- ZnMn2TiO6 (R3), (0001) biaxial strain, ε = -0.75%: r²SCAN+rVV10 largest local magnetic moment (spin contribution) 4.105 μ_B, energy difference ΔE with respect to the unstrained lattice 1.362 meV/atom, average in-plane stress (tensile positive) -2.901 GPa
- MgAg2TiSe4 (I-4): AM05 ΔHf -0.66 eV atom⁻¹
- LaLuO3 (P2/c): HISS (remark: doubtful) reciprocal of the direction-averaged inverse hole effective mass 1.183 m0
- GaAlNBi (Pmn21), lattice parameters set to GaAlNSb values: rev-vdW-DF2 589 nm reflectivity 55.66 %, refractive index at 589 nm 2.321, absorption index k at 589 nm 3.148, refractive index at 193 nm 1.239, absorption index k at 193 nm 2.025
- Ba2MgSeO6 (Fm-3m), +2.4% biaxial strain in the (001) plane, other dimensions held: DFT-r2SCAN calculated band gap 1.16 eV
- CoTi3Cu4 (P4mm), applied [110]–[001] shear of +1.8%: rSCAN average DOS within approximately ±0.2 eV of the Fermi level 0.967 states/eV per atom
- Li2O (I41/amd): DFT-PBEsol V/N 9.1 Å³/atom [lab value: Li2O (Fm-3m): volume 8.26 Å³/atom (diffraction)]
- CdSbO2F (P21/m), +2% uniaxial deformation along [010], cell otherwise fixed: r²SCAN+D3(BJ) me* 1.27 m0